First-principles data

Calculations on HfTiSiGeO8 (I-4m2, tetragonal) with DFT-PBEsol yield a V/N of 10.6 A^3/atom.

Calculations on monoclinic Ag2CO3 (ε_[010] = -2.4%, uniaxial) with WC yield a V/N of 12.0 A^3/atom. When unstrained Ag2CO3 (P21/m) is measured, the volume is 12.57 Å³/atom (diffraction).

With DFT-PBEsol, we obtain for B6Al2P7As (P3m1, trigonal) a V/N of 13.5 A^3/atom.

With DFT-PBEsol, we obtain for rock-salt InN (Fm-3m, cubic) a V/N of 12.8 A^3/atom. In experiments on InN (P63mc), the volume is 15.39 Å³/atom (diffraction).

Calculations on LiGaAsCl (I212121, orthorhombic) (biaxial ε∥ = +1%, (010) plane) with DFT-PBEsol yield a V/N of 22.4 A^3/atom.

With DFT (LDA), we obtain for NiAs-type AlP (biaxial ε∥ = +0.5%, (0001) plane) a V/N of 15.7 A^3/atom.

Calculations on Zn2CdHgSe4 (P-42m, tetragonal) with Stillinger-Weber (force field) yield a V/N of 25.2 A^3/atom.

With DFT-PBE, we obtain for TaNbN2 (Imm2, orthorhombic) a V/N of 10.9 A^3/atom.

Calculations on Ba3Ti2SnO9 (Cmmm, orthorhombic) with DFT-r2SCAN yield a V/N of 13.2 A^3/atom.

Calculations on Ga2CS (R3m) (+2% uniaxial strain along [0001]) with DFT-PBE yield a V/N of 16.9 A^3/atom.

Calculations on HfZrSn2S8 (Pm) (-1% biaxial strain in the (001) plane) with PET-OMAD-S+D3(BJ) (machine-learned potential) yield a V/N of 20.6 A^3/atom.

With DFT-PBE, we obtain for RuCrN2 (P3m1, trigonal) a V/N of 11.0 A^3/atom.

Calculations on NbWSSe3 (P3m1) (-1% biaxial strain in the (0001) plane) with GFN1-xTB (tight binding) (remark: doubtful: it relaxed to a cell whose proportions differ from the given one's by over 8%) yield a V/N of 17.5 A^3/atom.

With DFT-PBEsol, we obtain for HfZrC2 (P4/nmm, tetragonal) a V/N of 12.5 A^3/atom.

Calculations on NbSSe (P-6m2, hexagonal) (ordered P-6m2 structure with 30% unlike-atom pairs) with PBE+D3(BJ) yield a V/N of 19.8 A^3/atom.

Calculations on Rb2SeCl3I3 (R3m, rhombohedral) with SevenNet-0 (machine-learned potential) (remark: doubtful: it relaxed to a cell whose proportions differ from the given one's by over 8%) yield a V/N of 37.6 A^3/atom.